Computed values

At the PET-OMat-S (machine-learned potential) level, Ir8AgAu (P2/m) shows a shear modulus (Hill average) of 114.0 GPa, a Young's modulus (Hill average) of 298.0 GPa, a Poisson's ratio (Hill average) of 0.307, a longitudinal speed of sound in a polycrystal of 4.494 km/s, a transverse speed of sound in a polycrystal of 2.370 km/s and an elastic Debye temperature of 319.3 K.

According to HSE, trigonal Ca$_{3}$SeTe$_{2}$ (P$\bar{3}$m1, #164) has a calculated smallest direct gap of 3.358 eV, a hole mass (harmonic mean over directions) of 0.361 m_e, a shear modulus (Hill average) of 27.96 GPa, a Young's modulus (Hill average) of 68.82 GPa, an elastic constant C11 of 77.37 GPa and an elastic constant C12 of 22.52 GPa.

According to HSE, Fr4CuBr3 (Cmmm) has a calculated band gap of 2.50 eV.

At the GGA-PBEsol level, tetragonal MnPd$_{3}$Zn$_{4}$ (P4/mmm, #123) ((001) biaxial strain, ε = +1%) shows a density of states within about 0.2 eV of the Fermi level of 0.396 states/eV per atom, a spin polarisation near the Fermi level of -17.28 %, a largest spin moment on one atom of 3.031 μB, an energy relative to the unstrained cell of 0.735 meV/atom and a mean in-plane stress, positive in tension of 0.996 GPa.

According to SevenNet-0 (machine-learned potential), Al4Zr2C5 (R-3m) has a volume of 12.2 Å³ per atom. In the lab, Al4Zr2C5 (R3m) shows a volume of 11.86 Å³/atom (diffraction).

According to WC, NiAuIn (Imma) (+1.6% uniaxial strain along [010]) has a density of states within about 0.2 eV of the Fermi level of 0.460 states/eV per atom, an energy relative to the unstrained cell of 0.850 meV/atom and a uniaxial stress, positive in tension of 1.108 GPa.

At the WC level, MnCu2Ga (Fm-3m) (started as Fm-3m) shows a density of states within about 0.2 eV of the Fermi level of 0.334 states/eV per atom, a mean Fermi velocity of 7.460 10⁵ m/s, a spin polarisation near the Fermi level of -0.37 % and a largest spin moment on one atom of 3.457 μB.

At the PET-OMat-S (machine-learned potential) level, trigonal AlCoRu (P3m1, #156) (in the unit cell of CoAgAl) shows a bulk modulus of 99 GPa.

According to r²SCAN, orthorhombic Fe$_{3}$Hf$_{4}$Pt (Pmmm, #47) (moments aligned ferromagnetically) has a volume of 16.3 Å³ per atom.

According to vdW-DF2, trigonal Mo$_{3}$Se$_{2}$Te$_{6}$Zr (P3m1, #156) has a density of states within about 0.4 eV of the Fermi level of 0.324 states/eV per atom.

According to GGA-PBEsol, tetragonal Bi$_{2}$CeNi$_{2}$Y (P$\bar{4}$m2, #115) has an energy of formation of -0.65 eV per atom.

According to optB86b-vdW, CoCu5 (P2/m) (on the lattice of AlCu5) has a density of states within about 0.2 eV of the Fermi level of 0.657 states/eV per atom, a spin polarisation near the Fermi level of -52.58 % and a largest spin moment on one atom of 1.307 μB.

According to r2SCAN+D3(BJ), cinnabar (HgS) (P3221) has a bulk modulus of 23 GPa. Experiment gives it a bulk modulus of 19.4 GPa (cinnabar, powder, compressibility data).

At the HSE level, chalcopyrite CuInS$_{2}$ (I$\bar{4}$2d, #122) (P = 4.5 GPa) shows a volume of 20.2 Å³ per atom. Experimentally, CuInS2 (I-42d) at ambient pressure has a volume of 21.20 Å³/atom (diffraction).

At the GGA-PBEsol level, orthorhombic F$_{2}$LiO$_{4}$Sb$_{3}$ (Amm2, #38) (remark: doubtful: two programs disagree under PBEsol) shows a hole mass (harmonic mean over directions) of 2.279 m_e.

At the r²SCAN level, hexagonal CNb (P$\bar{6}$m2, #187) shows an energy of formation of -0.26 eV per atom. In the lab, CNb (NaCl type, Fm-3m) shows a formation enthalpy of -138.2 kJ/mol.

According to GGA-PBEsol, trigonal Mg$_{2}$Se$_{3}$TeZn$_{2}$ (P3m1, #156) (remark: without LO-TO splitting) has a top optical phonon of 330 cm⁻¹.

According to r²SCAN, cubic AgF$_{6}$RuTl (F$\bar{4}$3m, #216) (remark: doubtful: the average over energy may be far from the value at the Fermi level itself, and can even change the other way) has a density of states within about 0.2 eV of the Fermi level of 0.831 states/eV per atom.

According to HSE, Sr2NbIrO6 (Fm-3m, cubic) (remark: doubtful) has a hole mass (harmonic mean over directions) of 1.492 m_e.

At the LDA level, trigonal S$_{10}$Sn$_{3}$Ta$_{2}$ (P$\bar{3}$m1, #164) shows a density of states within about 0.4 eV of the Fermi level of 0.259 states/eV per atom.

At the PET-OMAD-S (machine-learned potential) level, monoclinic As$_{2}$BiLa$_{4}$Sb (P2/m, #10) shows a volume of 31.8 Å³ per atom.

At the r²SCAN level, rhombohedral ordered Hf$_{0.75}$Zr$_{0.25}$O$_{2}$ (R$\bar{3}$m, #166) shows a lattice constant a of 3.570 Å, a lattice constant c of 34.97 Å, a density of 9.741 g/cm³, a mean distance to the nearest neighbour of 2.178 Å, a shortest distance from Hf to its first shell of neighbours of 2.172 Å and a longest distance from Hf to its first shell of neighbours of 2.184 Å.

According to SCAN+rVV10, tetragonal AuPd$_{2}$Ta (I4/mmm, #139) has an energy of formation of -0.42 eV per atom.

At the MACE-MPA-0 (machine-learned potential) level, Hf5ZrGa2O2 (Amm2) shows an energy of formation of -1.35 eV per atom.

At the TASK level, orthorhombic ordered Sc$_{0.25}$Al$_{0.75}$N (Amm2, #38) (Amm2 ordering) shows a calculated band gap of 3.98 eV.

According to HSEsol, monoclinic LuNbO$_{6}$Sr$_{2}$ (C2/m, #12) has a calculated smallest direct gap of 4.777 eV.

At the GGA-PBEsol level, orthorhombic Ir$_{2}$Ru$_{3}$Sc$_{6}$ (Immm, #71) shows an energy of formation of -0.63 eV per atom.

At the MACE-MPA-0 (machine-learned potential) level, triclinic AlLuSeTe$_{3}$Zn (P1, #1) (remark: without LO-TO splitting) shows a top optical phonon of 300 cm⁻¹.

At the r2SCAN+D3(BJ) level, triclinic C$_{4}$H$_{12}$Br$_{6}$O$_{4}$Ta$_{2}$ (P$\bar{1}$, #2) ((001) biaxial strain, ε = -3%) shows a volume of 14.0 Å³ per atom. Experiment gives unstrained C4H12Br6O4Ta2 (P-1) a volume of 14.38 Å³/atom (100 K, diffraction).

According to HSE, tetragonal Al$_{2}$Cu (I4/mmm, #139) has a calculated band gap of 0.00 eV. Experimentally, Al2Cu (Al2Cu type, I4/mcm) has a band gap of 0 eV (a metal, no gap).

At the rigid-ion Morse (force field) level, orthorhombic CaMgO$_{6}$Sn$_{2}$ (Pmn2$_{1}$, #31) (remark: without LO-TO splitting) shows a top optical phonon of 822 cm⁻¹.

According to SG4, tetragonal AuFe$_{4}$Ti$_{5}$ (P4/mmm, #123) has a volume of 13.2 Å³ per atom.